DFT results

* MgZnO2 [R-3m]: DFT-LDA calculated smallest valence-to-conduction band gap at the same k-point 2.943 eV; vs experimental value: MgZnO2 (alloy, P63mc): band gap = 4.5 eV (film)
* orthorhombic PbGe₂Te₃ [#71]: HSE06@PBE calculated smallest valence-to-conduction band gap at the same k-point 0.819 eV
* trigonal ordered Mg₀.₅Cd₀.₅Se [#156]: WC calculated smallest valence-to-conduction band gap at the same k-point 1.152 eV
* orthorhombic SnSe [#62], on the lattice of SnS: HSE06 hybrid DFT calculated smallest valence-to-conduction band gap at the same k-point 0.857 eV; vs experimental value: unstrained SnSe (orthorhombic, Pnma): smallest direct gap = 1.2 eV (300 K)
* hexagonal ordered Hg₀.₅Zn₀.₅S [#186], +2.4% uniaxial strain along [11-20]: DFT (PBEsol) calculated smallest valence-to-conduction band gap at the same k-point 0.325 eV
* rhombohedral Na₂PtO₆ [#148], at 1.5 GPa: HSE06@PBE calculated smallest valence-to-conduction band gap at the same k-point 3.267 eV
* monoclinic In₂GaAlN₄ [#8], +2% uniaxial strain along [100]: GW (G0W0@PBE) calculated smallest valence-to-conduction band gap at the same k-point 1.301 eV
* tetragonal LaNbO₄ [#115], on the lattice of YNbO4: r2SCAN meta-GGA calculated smallest valence-to-conduction band gap at the same k-point 1.745 eV; vs experimental value: unstrained LaNbO4 (monoclinic fergusonite, C2/c): band gap = 4.35 eV (powder, UV-vis diffuse reflectance)
* monoclinic LuInSi₂O₇ [#5]: HSE03 calculated smallest valence-to-conduction band gap at the same k-point 5.155 eV
* orthorhombic PbSnSSe [#38]: HSE06@PBE calculated smallest valence-to-conduction band gap at the same k-point 1.126 eV
* orthorhombic In₂AlAsSb₂ [#44], -3% biaxial strain in the (001) plane: r2SCAN meta-GGA calculated smallest valence-to-conduction band gap at the same k-point 0.186 eV
* rhombohedral MgZnSn₂O₆ [#146]: PBE+D3(BJ) calculated smallest valence-to-conduction band gap at the same k-point 1.806 eV
* orthorhombic ZrGeTe₄ [#36], -3.6% uniaxial strain along [001]: PBE0@PBE calculated smallest valence-to-conduction band gap at the same k-point 1.530 eV
* trigonal K₃NaSe₂O₈, +3% uniaxial strain along [1-100]: HSE06@PBE calculated smallest valence-to-conduction band gap at the same k-point 5.928 eV
* HGaO2 [Pnma], on the lattice of HScO2: DFT (PBE) calculated smallest valence-to-conduction band gap at the same k-point 1.800 eV; vs experimental value: HGaO2 (α, Pnma): optical gap = 5.27 eV (direct allowed transition, sol-gel dip-coated film on quartz, UV-VIS absorption)
* cubic LaAlO₃ [#221], +2.4% biaxial strain in the (001) plane, other dimensions held: r²SCAN+rVV10 calculated smallest valence-to-conduction band gap at the same k-point 3.880 eV; vs experimental value: unstrained LaAlO3 (perovskite, R-3c): band gap = 5.6 eV